Computed values

We ran r²SCAN on Pd4BiSb12 (Im-3) and found that its formation energy is -0.2 eV/atom.

We ran r2SCAN+rVV10 on Ru$_4$La$_{10}$I$_5$ (Pm) and found that its formation energy is -0.8 eV/atom.

When LiBa3Rh (P63/mmc) is calculated with r2SCAN+rVV10, the formation energy is -0.1 eV/atom.

When Zr$_2$GaZn$_2$N$_5$ (R3m) is calculated with r2SCAN+rVV10, the formation energy is -1.1 eV/atom.

We ran r²SCAN on ordered InSb$_{0.25}$As$_{0.75}$ (P$\bar{4}$3m) and found that its formation energy is -0.3 eV/atom.

We ran r²SCAN on C14 Fe$_2$Nb and found that its formation energy is 0.0 eV/atom. As measured, it has a formation enthalpy of -40.8 kJ/mol (C14 Laves (MgZn2 type), drop solution calorimetry).

We ran r²SCAN on Mo$_6$AgS$_8$ Chevrel phase and found that its formation energy is -0.8 eV/atom.

We ran r²SCAN on BeRuSi (Cmcm) and found that its formation energy is -0.6 eV/atom.

We ran PBE+U on Ba2FeSbO6 (Cmmm) and found that its formation energy is -2.3 eV/atom.

We ran PBE on Cs2MoO4 (P63mc) and found that its formation energy is -2.1 eV/atom. When Cs2MoO4 (Pnma) is measured, the formation enthalpy is -1514 kJ/mol, or -2.242 eV/atom (298.15 K, solution calorimetry).

When AlOI (Pca2$_1$) is calculated with r2SCAN+D4, the formation energy is -2.1 eV/atom.

We ran r2SCAN+rVV10 on Ba$_3$P$_{14}$ (C2) and found that its formation energy is -0.6 eV/atom.

We ran r²SCAN on CrB-type RhTh and found that its formation energy is -1.0 eV/atom. Experimentally, it has a formation enthalpy of -232.6 kJ/mol (orthorhombic, 298 K).

We ran r2SCAN+rVV10 on CrSrSb (P4/nmm) and found that its formation energy is -0.7 eV/atom.

We ran r²SCAN on Mg$_2$Sc$_6$H$_{11}$ (P3m1) and found that its formation energy is -0.6 eV/atom.

We ran r²SCAN on PtThSi (I4$_1$md) and found that its formation energy is -1.3 eV/atom.

When ZnCdSr (P$\bar{6}$m2) is calculated with r²SCAN, the formation energy is -0.3 eV/atom.

When CaAu$_2$C$_4$N$_4$ (C2/m) is calculated with r²SCAN, the formation energy is -0.1 eV/atom.

When Th$_4$Lu$_4$La$_3$ (I4/mmm) is calculated with r²SCAN, the formation energy is 0.0 eV/atom.

We ran r²SCAN on CaBa$_5$Li$_2$N$_2$ (Amm2) and found that its formation energy is -0.4 eV/atom.

We ran r²SCAN on TaPbSrTlO$_6$ (P2$_1$) and found that its formation energy is -2.2 eV/atom.

We ran r²SCAN on Pt2RhSe6 (P-31m) and found that its formation energy is -0.5 eV/atom.

When Cu2MgO4 (Fd-3m) is calculated with PBEsol, the formation energy is -1.1 eV/atom.

We ran r2SCAN+D4 on Ge$_2$HS$_4$Br (P1) and found that its formation energy is -0.4 eV/atom.

When LiMgH$_6$B (P$\bar{4}$2m) is calculated with r²SCAN, the formation energy is -0.2 eV/atom.

We ran r²SCAN on monoclinic RuCuLu2O6 (No. 14) and found that its formation energy is -2.4 eV/atom.

When Rb4Fe10O17 (P-1) is calculated with r²SCAN, the formation energy is -1.7 eV/atom.

We ran r²SCAN on Sr$_2$Ge (Fm$\bar{3}$m) and found that its formation energy is -0.6 eV/atom.

We ran r2SCAN+rVV10 on PtLaAs (P6$_3$/mmc) and found that its formation energy is -1.5 eV/atom.

We ran r²SCAN on Hg$_2$Hf$_6$Se (P$\bar{6}$2m) and found that its formation energy is -0.3 eV/atom.

We ran HSEsol on ZnLiP (F$\bar{4}$3m) and found that its formation energy is -0.6 eV/atom.

When rhombohedral pyrochlore Co$_2$La$_3$Sb$_3$O$_{14}$ is calculated with r2SCAN+U, the formation energy is -2.4 eV/atom.